First-principles data

formula & symmetry & method & volume [Å³ per atom] & expt. \\
\hline
NaCl-type neptunium monosulfide & - & GGA-PBEsol & 19.9 & - \\
monoclinic MnPt4Fe2Co3 & P2/m, no. 10 & GGA-PBEsol & 12.9 & - \\
monoclinic strontium pyrophosphate & C2/m, no. 12 & GGA-PBEsol & 14.6 & Sr2P2O7 (Pna21): volume = 14.42 Å³/atom (diffraction) \\
rhombohedral Rb5CuSb2 & R-3m, no. 166 & r²SCAN & 40.1 & - \\
CsK3In6 & I4mm & GGA-PBEsol & 36.1 & - \\
FeSbO4 & Cmmm & HSE & 11.1 & - \\
hexagonal BaCaS2 & P63/mmc, no. 194 & r²SCAN & 27.5 & - \\
monoclinic InGaS3 & Cc, no. 9 & TPSS & 25.6 & - \\
tetragonal V3Mo4 & I4/mmm, no. 139 & GGA-PBEsol & 14.2 & - \\
M-YTaO4 & C2/c & SOGGA11 & 12.7 & YTaO4 (P2/c): volume = 12.21 Å³/atom (diffraction) \\
Cd2SeTe & P4/nmm & r²SCAN & 25.7 & - \\
rhombohedral Rh2Co4Pt & R3m, no. 160 & r²SCAN & 12.6 & - \\
monoclinic Ni2Al5 & C2/c, no. 15 & GGA-PBEsol & 14.2 & - \\
orthorhombic WRu2Ni2 & Fmm2, no. 42 & HSE & 12.7 & - \\
rhombohedral Pb2CdSnSe4 & R3m, no. 160 & r²SCAN & 27.2 & - \\
monoclinic Cr2SnSi3 & C2, no. 5 & r²SCAN & 13.4 & - \\